DFT results

S5Se3Sn4 [Cm, No. 8], -1.2% [010] uniaxial strain | HSE06@PBE | computed direct gap Eg,dir: 1.199 eV; vs lab value: unstrained SnS1.25Se0.75 (alloy, P-3m1): optical gap = 1.71 eV (300 K, piezoreflectance)